First-principles data

## NbTbBa2O6(100) (#87), slab thickness = 11.9 Å
DFT-HSE06 results
theoretical band gap: 3.81 eV

## Mo4S5Se2Te (#6)
r2SCAN+D3(BJ) results
remark: doubtful
mean electron effective mass: 0.69 m_e

## ordered Hf0.5Zr0.5Ga (#109)
DFT-PBEsol results
lattice constant a: 3.821 Å
lattice constant c: 20.18 Å
density: 9.224 g/cm³
mean distance to the nearest neighbour: 2.641 Å
shortest distance between two atoms: 2.507 Å

## GaRu3Ti2 (#164), In(Ga), 1/6 substitution
DFT-PBEsol results
substitution energy: 1.19 eV

## Zn2Au4Ce(100) (#139), slab thickness = 10.4 Å
DFT-PBEsol results
spin polarisation near the Fermi level: 80.59 %
largest spin moment on one atom: 0.854 μB

## Bi2Te3-type In2Te3, Ta(In), x_Ta = 7.14%
optB88-vdW results
density of states within about 0.4 eV of the Fermi level: 0.356 states/eV per atom

## PdMgCa(100) (#62), slab thickness = 14.5 Å
DFT-PBEsol results
surface energy: 1.10 J/m2

## CdHgTe2 (P3m1), (11-20) surface, 9.2 Å film
DFT-r2SCAN results
ionization energy: 5.45 eV

## Sr3Ir2Ga4 (C2/m)
DFT-PBEsol results
density of states within about 0.2 eV of the Fermi level: 0.609 states/eV per atom
shear modulus (Hill average): 23.33 GPa
Young's modulus (Hill average): 61.08 GPa
Poisson's ratio (Hill average): 0.309
longitudinal speed of sound in a polycrystal: 3.359 km/s
transverse speed of sound in a polycrystal: 1.765 km/s

## MnGa2Se4 (I-4), Al substituting for Mn, 1 in 5
DSH results
theoretical widest gap near the Fermi level: 2.264 eV
net spin moment of the cell: 21 μB
largest spin moment on one atom: 4.652 μB
measured: undoped MnGa2Se4 (defective chalcopyrite, I-4): band gap = 2.67 eV (single crystal, 0 K, temperature-dependent optical absorption)

## Zr2Ta3Si4 (P21/c), (010) surface, 3.4 Å film
r2SCAN+SOC results
work function: 3.96 eV

## VNb3Ti4N8 (#8), Zr(Ti) (site 3 of 4), 1/12 substitution
DFT-PBEsol results
substitution energy: 0.31 eV